Ba1 Sn2 (space group I41/amd, no. 141); DFT (LDA); enthalpy of formation: -0.59 eV per atom
RuAl2 (space group I4/mmm); DFT-PBEsol; enthalpy of formation: -0.66 eV per atom
Ca1 Hf1 Lu2 O6 (space group R3, no. 146); DFT-HSE06; enthalpy of formation: -3.54 eV per atom
disilver telluride (space group Pn-3m, no. 224); DFT-PBE; enthalpy of formation: 0.06 eV per atom; vs experimental value: Ag2Te (P21/c): formation enthalpy = -36 kJ/mol (298.15 K)
Fe1 O6 Sb1 Sr2 (space group C2/m, no. 12); r²SCAN+U; enthalpy of formation: -2.46 eV per atom
cubic cesium cadmium tribromide; DFT-r2SCAN; enthalpy of formation: -1.48 eV per atom; vs experimental value: CsCdBr3 (P63/mmc): formation enthalpy = -743 kJ/mol (powder, 298.1 K, solution calorimetry)
As2 Cr1 Mn2 O2 Sr2 (space group I4/mmm, no. 139); DFT-r2SCAN; enthalpy of formation: -1.68 eV per atom
Br1 I3 Zr2 (space group P21/m, no. 11); r²SCAN+rVV10; enthalpy of formation: -1.14 eV per atom
Mn4CoB2P (space group I4/mcm); DFT-r2SCAN; enthalpy of formation: -0.47 eV per atom
GdZnI5 (space group C2/m); r²SCAN+rVV10; enthalpy of formation: -1.18 eV per atom
H8 Mg1 Ru1 (space group I-4, no. 82); r²SCAN+rVV10; enthalpy of formation: -0.06 eV per atom
thorium diantimonide (space group P4/nmm, no. 129); DFT-PBE; enthalpy of formation: -0.78 eV per atom
Hf1 N2 Ti1 (space group I41/amd, no. 141); DFT-r2SCAN; enthalpy of formation: -1.89 eV per atom
Li2Mn2(SO4)3 (space group Cm); r²SCAN+U; enthalpy of formation: -1.93 eV per atom
Ir7 Sn6 Zr4 (space group Im-3m, no. 229); DFT-PBE; enthalpy of formation: -0.50 eV per atom
Ag1 Br2 (space group P-1, no. 2); HSEsol; enthalpy of formation: -0.28 eV per atom
B2 Lu3 S4 Zr3 (space group P-3m1, no. 164), NSP calculation; DFT-PBE; enthalpy of formation: -1.38 eV per atom
KVB2O6 (space group Cm); DFT-r2SCAN; enthalpy of formation: -2.52 eV per atom
K2NaGaF6 (space group Fm-3m); DFT-PBE; enthalpy of formation: -2.81 eV per atom
Ir1 Pd1 Se2 (space group P42/m, no. 84); DFT-r2SCAN; enthalpy of formation: -0.14 eV per atom
LaPdHg (space group P-62m); DFT-r2SCAN; enthalpy of formation: -0.79 eV per atom
B2 Mn2 Sc1 (space group I4/mmm, no. 139); DFT-r2SCAN; enthalpy of formation: -0.49 eV per atom
Bi2 Mn3 Se6 (space group C222, no. 21); r²SCAN+rVV10; enthalpy of formation: -0.60 eV per atom
Al2 Co1 Fe3 O8 (space group C2221, no. 20); r²SCAN+U; enthalpy of formation: -2.23 eV per atom
MgIrB (space group P6222); DFT-PBEsol; enthalpy of formation: -0.44 eV per atom
Cl6 Cs2 Hg1 Mn1 (space group P4/mmm, no. 123); DFT-r2SCAN; enthalpy of formation: -1.69 eV per atom
C4 V5 (space group I4/m, no. 87); DFT-PBEsol; enthalpy of formation: -0.60 eV per atom
BaZn2Ge2 (space group I4/mmm); DFT-r2SCAN; enthalpy of formation: -0.45 eV per atom
Sr2CaCd (space group P4/mmm); DFT-r2SCAN; enthalpy of formation: -0.17 eV per atom
Al2 Mo1 Ti3 (space group I4/mmm, no. 139); DFT-r2SCAN; enthalpy of formation: -0.39 eV per atom
Ba3 O6 Tm2 (space group R3, no. 146); DFT-r2SCAN; enthalpy of formation: -3.02 eV per atom
Ca3 La2 Pb3 (space group P63/mcm, no. 193); DFT-r2SCAN; enthalpy of formation: -0.75 eV per atom